[PET-OMat-S+D3(BJ) (machine-learned potential)] Cu4SnGeS6 (P1), 1 + 1 superlattice: V/N = 18.8 Å3/atom
[DFT-PBEsol] A15 Nb3Sn (Pm-3n): formation energy per atom = -0.22 eV/atom [experimental value: NbSn0.3333 (alloy, Pm-3n): formation enthalpy = -21.59 kJ/mol (298 K, Knudsen effusion mass spectrometry at high temperature)]